compound & space group & system & observed & theory & remark & result \\
\hline
CsRbK2Cl4 & P2/m & - & - & HSE06 hybrid DFT & - & calculated largest Eg near the Fermi energy 6.235 eV; calculated HOMO-LUMO gap 6.235 eV \\
monoclinic Zn₈CdSe₉ & Cm & middle pair & - & HSEsol & - & calculated largest Eg near the Fermi energy 2.062 eV; calculated HOMO-LUMO gap 2.062 eV \\
In3Al2PAs4 & Imm2 & Sn substituting for As (site 4 of 4), 1 in 20 & - & HSE12 & - & calculated largest Eg near the Fermi energy 0.883 eV; largest local magnetic moment (spin contribution) 0.157 μ_B \\
rhombohedral NaLiSn₂Br₆ & R3 & - & - & HSE06 hybrid DFT & - & calculated largest Eg near the Fermi energy 3.014 eV; calculated HOMO-LUMO gap 3.014 eV \\
rhombohedral MgZn₆O₇ & R3m & neutral missing Zn atom (VZn) (site 3 of 6), cell size N_atoms = 42 & - & r2SCAN meta-GGA & doubtful: the moment doesn't fit the electron count, so bands are partly filled on this k-mesh & calculated largest Eg near the Fermi energy 1.067 eV; calculated HOMO-LUMO gap 0.000 eV \\
BN & F-43m & - & band gap 6.4 eV (zincblende, 300 K, indirect) & GLLB-SC & - & calculated largest Eg near the Fermi energy 6.639 eV; calculated HOMO-LUMO gap 6.639 eV \\
β-germanium nitride & - & - & - & M11 & - & calculated largest Eg near the Fermi energy 9.601 eV; calculated HOMO-LUMO gap 9.601 eV \\
B8PAs6Sb & Cm & - & - & DFT (PBEsol) & - & calculated largest Eg near the Fermi energy 0.809 eV; calculated HOMO-LUMO gap 0.809 eV \\
orthorhombic SiO₂ (silica) & Ibam & Ir on the Si site (IrSi) (site 1 of 2), x_Ir = 8.33% & undoped SiO2 (amorphous, fused silica): band gap 9.0 eV (298 K) & r2SCAN meta-GGA & doubtful & calculated largest Eg near the Fermi energy 1.395 eV \\
monoclinic KHfO₃ & C2/m & - & - & M11-L & - & calculated largest Eg near the Fermi energy 4.138 eV; calculated HOMO-LUMO gap 4.138 eV \\
rhombohedral Cu₃NbSe₃Te & R3m & neutral antisite Se on the Te sublattice (SeTe), cell size N_atoms = 32 & - & HSE06 hybrid DFT & - & calculated largest Eg near the Fermi energy 1.970 eV; calculated HOMO-LUMO gap 1.970 eV \\
triclinic K₆CuSi₂O₈ & P1̄ & - & - & TASK & doubtful & calculated largest Eg near the Fermi energy 3.442 eV \\
KIO3 & R3 & N substituting for O (site 2 of 4), 1 in 24 & undoped KIO3 (P1): optical gap 4.02 eV (single crystal, 298 K, optical absorption edge) & HSE06 hybrid DFT & doubtful & calculated largest Eg near the Fermi energy 2.326 eV \\
trigonal SnGeS₂Se₂ & P3m1 & neutral antisite Se on the S sublattice (SeS) (next to 3 Ge), cell size N_atoms = 24 & - & r2SCAN meta-GGA & - & calculated largest Eg near the Fermi energy 0.344 eV; calculated HOMO-LUMO gap 0.344 eV \\
tetragonal LiLa₂AuO₂Se₂ & P4̄m2 & neutral antisite Se on the Au sublattice (SeAu), cell size N_atoms = 32 & - & HSE06 hybrid DFT & doubtful: the cells may differ in a second way, such as a distortion that only some of them made, so their differences needn't come from the stated change & calculated largest Eg near the Fermi energy 1.722 eV; calculated HOMO-LUMO gap 1.024 eV \\
trigonal Cd₂HgZn₃Se₆ & P3m1 & neutral O interstitial (Oᵢ), cell size N_atoms = 36 & - & HSE06 hybrid DFT & - & calculated largest Eg near the Fermi energy 1.184 eV; calculated HOMO-LUMO gap 1.184 eV \\
monoclinic Ge₅Si₁₁ & Cm & - & - & TASK & - & calculated largest Eg near the Fermi energy 1.025 eV; calculated HOMO-LUMO gap 1.025 eV \\
trigonal MgZn₅S₃Te₃ & P3m1 & I on the S site (IS) (next to 4 Zn), substitution level 1/9 & - & DFT-LDA & - & calculated largest Eg near the Fermi energy 0.261 eV; calculated HOMO-LUMO gap 0.000 eV \\
monoclinic yttrium niobate & - & S on the O site (SO) (3-fold site), substitution level 1/16 & undoped YNbO4 (C2/c): band gap 4.4 eV (transmittance) & DD-RSH-CAM & - & calculated largest Eg near the Fermi energy 4.866 eV; calculated HOMO-LUMO gap 4.866 eV \\
monoclinic AgTl₂CrCl₆ & C2/m & neutral Cr interstitial (Crᵢ), cell size N_atoms = 30 & - & HLE17 & doubtful & calculated largest Eg near the Fermi energy 1.379 eV \\
HfPtS2Se2 & P3m1 & - & - & DSH+SOC & - & calculated largest Eg near the Fermi energy 0.910 eV; calculated HOMO-LUMO gap 0.910 eV \\
orthorhombic Cs₂LiMnO₄ & Cmc2₁ & Cl on the O site (ClO) (site 2 of 3), substitution level 1/16 & - & HSE06 hybrid DFT & - & calculated largest Eg near the Fermi energy 3.474 eV; calculated HOMO-LUMO gap 3.474 eV; net μ_spin per cell 9 μ_B; largest local magnetic moment (spin contribution) 2.409 μ_B \\
orthorhombic Ca₂Ga₂O₅ & Ima2 & - & - & AM05 & - & calculated largest Eg near the Fermi energy 2.429 eV; calculated HOMO-LUMO gap 2.429 eV \\
WMoS₃Se & - & Sb on the Se site (SbSe) in a sheet, substitution level 1/6 & - & rev-vdW-DF2 & - & calculated largest Eg near the Fermi energy 1.468 eV; calculated HOMO-LUMO gap 0.000 eV \\